Benchmark for C10H14MnN4O8 (P-1)

Volume: calculated: r²SCAN+rVV10 9.12 Å³/atom | measured: 9.62 Å³/atom (100 K, diffraction)